Calculated properties

Crystal  Space group  System  Method  Remark  Result  measured
epsilon-MoO3  -  -  PBEsol  -  calculated minimum vertical band gap 2.561 eV  MoO3 (orthorhombic alpha-MoO3, Pnma): smallest direct gap = 3.2 eV (nanostructure, diffuse reflectance spectroscopy)
NbMoSe2S2  P3m1  uniaxially strained by -0.5% along [1-100]  rev-vdW-DF2  -  density of electronic states g(E) within roughly 0.2 eV on either side of the Fermi level 0.475 states/eV per atom  -
LaAlO3  R-3  -  LDA  -  calculated density 5.915 g/cm^3; mean distance to the closest neighbouring atom 1.982 angstrom; a-axis length 5.258 angstrom; unit cell dimension c 15.05 angstrom; avg. NN distance at the La site (6 neighbors) 2.426 angstrom  LaAlO3 (rhombohedral perovskite, R-3c): density = 6.51 g/cm³
Fe2CoPt  Amm2  -  PBE  -  net magnetic moment μ 1.9 μ_B/atom  -
PbSi3C2Ge2  P3m1  -  PBE  -  enthalpy of formation 0.2 eV atom⁻¹  -
CsCd4As3  P4/mmm  -  PBE  -  enthalpy of formation -0.3 eV atom⁻¹  -
B2 ScAl  Pm-3m  +4.5% biaxial strain in the (111) plane  PBEsol  -  lowest Γ-point phonon frequency excluding acoustic modes (imaginary reported as negative) 234.9 1/cm  -
ordered GaP0.5As0.5  P3m1  lattice parameters set to In2PAs values  GFN1-xTB (tight binding)  -  lowest Γ-point phonon frequency excluding acoustic modes (imaginary reported as negative) 47.94 1/cm  -
Mn2Ge2Se3Te  Pm  uniaxially strained by -2.4% along [100]  rev-vdW-DF2  -  a-axis length 3.892 angstrom; lattice constant b 3.990 angstrom; unit cell dimension c 11.29 angstrom; calculated density 5.869 g/cm^3; mean distance to the closest neighbouring atom 2.683 angstrom; shortest Se–neighbor distance in the first coordination shell 2.632 angstrom  -
ZrTi3Si8  C222  -  PBE  -  average volume per atom 15 Å³ per atom  -
Mg4TiSiO8  F-43m  -  MACE-MPA-0+D3(BJ) (machine-learned potential)  -  lowest Γ-point phonon frequency excluding acoustic modes (imaginary reported as negative) 180.4 1/cm  -
ordered Sc0.75In0.25N  R-3m  -  PBE  -  calculated minimum vertical band gap 1.656 eV  -
anti-CdCl2-type Cs2O  -  -  PBEsol  -  calculated energy band gap 1.0 eV  band gap = 2.0 eV
zinc blende GaN  F-43m  uniaxially strained by +1.5% along [111]  r2SCAN+D3(BJ)  -  energy relative to the unstrained structure 2.974 meV atom⁻¹; uniaxial stress (+ tensile, − compressive) 5.679 GPa  -
rock-salt VC  Fm-3m  on the lattice of VN  PBE  -  density of electronic states g(E) within roughly 0.2 eV on either side of the Fermi level 0.549 states/eV per atom; mean magnitude of the group velocity on the Fermi surface 4.765 10⁵ m/s  -
Hf2ZrTiO8  P2  [001] axis strained by +1.6%, remaining dimensions unchanged  PBE  -  conduction-band effective mass 1.01 m₀  -
α-Ti  P63/mmc  at 4 GPa  r2SCAN  -  average volume per atom 17 Å³ per atom  Ti (P63/mmc) at ambient pressure: volume = 17.66 Å³/atom (diffraction)
SrCd2As2  P-3m1  -  PBEsol  -  average volume per atom 25 Å³ per atom  -
α-CsCl  Pm-3m  (001) biaxial strain, ε∥ = +1.5%, ε⊥ = 0  HSE06  -  calculated energy band gap 6.5 eV  unstrained CsCl (CsCl type, Pm-3m): band gap = 8.3 eV (mostly low-temperature values)
RuCo4Ni2  Cm  -  PBEsol  -  density of electronic states g(E) within roughly 0.2 eV on either side of the Fermi level 1.322 states/eV per atom; spin polarization near the Fermi level -28.81 %; maximum site-projected spin moment 1.581 μ_B  -
HfTa3N4  P-6m2  lattice parameters set to HfZr3N4 values  WC  -  density of electronic states g(E) within roughly 0.2 eV on either side of the Fermi level 0.343 states/eV per atom  -
NbAs  I4_1md  uniaxially strained by -1.5% along [100]  PBE  -  lowest Γ-point phonon frequency excluding acoustic modes (imaginary reported as negative) 142.9 1/cm  -
NaLiB2O4  I-4  I-4 order with 100% unlike pairs  PBE  -  average volume per atom 8 Å³ per atom  -
NaP2BiSe6  P2_1  +1% isotropic strain within the (001) plane  PBE  -  longest Bi bond length in the first coordination shell 3.234 angstrom; strain perpendicular to the (001) plane -0.910 %  -
MoSeTe  -  2D slab  r2SCAN  doubtful  CBM depth below vacuum 4.2 eV  -
Nb2NAsO  P2/m  -  PBEsol  -  shortest N–neighbor distance in the first coordination shell 2.043 angstrom; longest N bond length in the first coordination shell 2.043 angstrom  -
InGa2N3  P3m1  +1% biaxial strain in the (0001) plane  PET-OMat-S (machine-learned potential)  -  energy relative to the unstrained structure 2.607 meV atom⁻¹; mean in-plane stress (negative in compression) 3.061 GPa  -
YInGa2N4  Pmmm  -  vdW-DF  doubtful  density of electronic states g(E) within roughly 0.2 eV on either side of the Fermi level 0.166 states/eV per atom  -
TiNbVN3  Imm2  -  r2SCAN  -  density of electronic states g(E) within roughly 0.2 eV on either side of the Fermi level 0.528 states/eV per atom  -
Ta3SbO10  Pmm2  -  PBE  -  conduction-band effective mass 0.61 m₀  -
SnZnSe2  P-6m2  -  LDA  doubtful: it includes the strain energy of another functional's geometry  enthalpy of formation -0.3 eV atom⁻¹  -
ordered Ta0.5Nb0.5N  C2/m  -3% isotropic strain within the (001) plane  MACE-MPA-0 (machine-learned potential)  -  energy relative to the unstrained structure 41.67 meV atom⁻¹; mean in-plane stress (negative in compression) -21.54 GPa  -